Simulation summary

AgAlS2O8 (C2/m)
functional: r2SCAN0
theoretical band gap: 6.63 eV

Cu2SrO4 (I41/a), [110], [001] shear strain component = +2.4%
functional: HSE06
theoretical band gap: 2.23 eV

Ca3BaO4 (Pm-3m), lattice fixed to that of SrCa3O4
functional: r2SCAN
theoretical band gap: 2.38 eV

double perovskite tricalcium tungstate
functional: HSE06
theoretical band gap: 4.65 eV
observed: band gap 3.6 eV (powder, diffuse reflectance)